DFT results

[PET-OMat-S (machine-learned potential)] Fe7Pb in I4/mmm (remark: without LO-TO splitting): top optical phonon = 271 cm⁻¹
[DFT (PBEsol)] Al₄CoPt₂Cu in Cmmm, orthorhombic: volume = 13.3 Å³ per atom
[hybrid DFT (HSE06)] In3Se3S in R-3m: density of states within about 0.4 eV of the Fermi level = 0.290 states/eV per atom
[DFT (PBEsol)] chalcopyrite CuAlSe2 in I-42d, +3% biaxial strain in the (100) plane: hole mass (harmonic mean over directions) = 0.304 m_e, energy relative to the unstrained cell = 9.477 meV/atom, mean in-plane stress, positive in tension = 2.345 GPa
[DFT (r2SCAN)] AlAgSiO₄ in I4̄, tetragonal: hole mass (harmonic mean over directions) = 4.284 m_e
[hybrid DFT (HSE06)] Ca₂SrTeN₄ in Pmn2₁, orthorhombic: calculated band gap = 2.96 eV
[DFT (r2SCAN)] ordered Hf₀.₅Ti₀.₅SnSe₄ in P1̄, triclinic (remark: doubtful: the average over energy may be far from the value at the Fermi level itself, and can even change the other way): density of states within about 0.4 eV of the Fermi level = 0.264 states/eV per atom
[DFT (PBEsol)] CuPdLa₂O₆ in R3̄, rhombohedral, (0001) plane strained biaxially by +3%, remaining dimensions unchanged: density of states within about 0.2 eV of the Fermi level = 0.595 states/eV per atom, energy relative to the unstrained cell = 24.87 meV/atom, mean in-plane stress, positive in tension = 10.66 GPa
[r2SCAN+D3(BJ)] C4H4AlI3N2 in P-1: calculated smallest direct gap = 2.404 eV
[r2SCAN+SOC] Pd₂W₃ in I4/mmm, tetragonal: density of states within about 0.2 eV of the Fermi level = 0.709 states/eV per atom
[HSE06+D3(BJ)] PdPbS4 in P2/m: density of states within about 0.2 eV of the Fermi level = 0.222 states/eV per atom
[DFT (r2SCAN)] Ni₂ZrSb₂ in I4/mmm, tetragonal: density of states within about 0.2 eV of the Fermi level = 0.506 states/eV per atom
[GW (G₀W₀@PBE)] CaTaNO2 in P4/mmm: calculated smallest direct gap = 1.205 eV [expt.: CaTaNO2 (Pnma): optical gap 2.48 eV (powder, 298 K, approximate absorption onset, UV-Vis reflectance)]
[DFT (r2SCAN)] ordered Zn₀.₅Hg₀.₅S₀.₂₅Te₀.₇₅ in P3m1, trigonal: energy of formation = -0.38 eV per atom
[TPSS] PbRb₂Te₂ in Ibam, orthorhombic (remark: doubtful): mean electron mass = 1.01 electron masses
[HSE12s] Nb₅Se₄ in I4/m, tetragonal: calculated band gap = 0.00 eV [expt.: band gap 0 eV (a metal, no gap)]
[DFT (PBEsol)] Ir2RhCo4Ni in P4/mmm: net moment = 0.58 μB per atom
[DFT (r2SCAN)] Hg₄Pd₄La₃ in Immm, orthorhombic: density of states within about 0.4 eV of the Fermi level = 0.523 states/eV per atom, shear modulus (Hill average) = 17.30 GPa, Young's modulus (Hill average) = 48.60 GPa, Poisson's ratio (Hill average) = 0.405, longitudinal speed of sound in a polycrystal = 3.186 km/s, transverse speed of sound in a polycrystal = 1.273 km/s
[DFT (PBEsol)] LaYAl2O6 in R32: mean electron mass = 1.32 electron masses
[DFT (r2SCAN)] MgAg2SiTe4 in I-42m, -1% uniaxial strain along [110]: volume = 31.2 Å³ per atom
[OFR2] TaTiCo4Al2 in P4/mmm: energy of formation = -0.58 eV per atom
[HSE06+D3] Xe (xenon) in Fm3̄m, cubic: elastic constant C44 = 1.34 GPa, Poisson's ratio (Hill average) = 0.277
[PET-OMat-S (machine-learned potential)] Mo₅W₂Ta in P4₂/mmc, tetragonal: shear modulus (Hill average) = 115.2 GPa, Young's modulus (Hill average) = 300.5 GPa, highest zone-centre vibration of the computed cell = 262.2 cm⁻¹, energy relative to the I4/mmm order = -0.875 meV/atom, Poisson's ratio (Hill average) = 0.304, longitudinal speed of sound in a polycrystal = 5.564 km/s
[DFT (PBEsol)] MnTi₇B₈ in Cm, monoclinic: density = 4.949 g/cm³, mean distance to the nearest neighbour = 2.033 Å, lattice constant a = 8.944 Å, lattice constant b = 6.010 Å, lattice constant c = 5.949 Å, β of the conventional cell = 90.72 °
[MACE-MPA-0 (machine-learned potential)] ordered Hf₀.₅Zr₀.₅PtPd₂ in P4/mmm, tetragonal, under biaxial strain of -0.8% in the (110) plane: energy relative to the unstrained cell = 2.195 meV/atom, mean in-plane stress, positive in tension = -2.725 GPa
[AM05] Ga₃Co₂Mn in P4/mmm, tetragonal: net moment = 0.39 μB per atom
[HSEsol] Au₂KPSe₄ in I222, orthorhombic: calculated band gap = 1.73 eV
[vdW-DF2] Co₂S in Cmcm, orthorhombic: volume = 15.5 Å³ per atom
[DFT (r2SCAN)] SrBaSbI in R3m, rhombohedral: calculated band gap = 1.41 eV
[r2SCAN+rVV10] PtSn₂Se₆ in C2/m, monoclinic, under biaxial strain of -1% in the (001) plane: lattice constant a = 13.59 Å, lattice constant b = 3.761 Å, lattice constant c = 8.888 Å, density = 6.818 g/cm³, mean distance to the nearest neighbour = 2.598 Å, shortest distance from Sn to its first shell of neighbours = 2.689 Å
[hybrid DFT (HSE06)] MnSrAs in P4/nmm, tetragonal, pressure: 4.5 GPa (remark: doubtful: it relaxed to a cell whose proportions differ from the given one's by over 8%): elastic constant C13 = 34.08 GPa, elastic constant C33 = 86.88 GPa, elastic constant C44 = 36.10 GPa, largest spin moment on one atom = 4.245 μB, Poisson's ratio (Hill average) = 0.227, longitudinal speed of sound in a polycrystal = 4.637 km/s
[DFT (r2SCAN)] AlBAs2 in Cm: volume = 18.2 Å³ per atom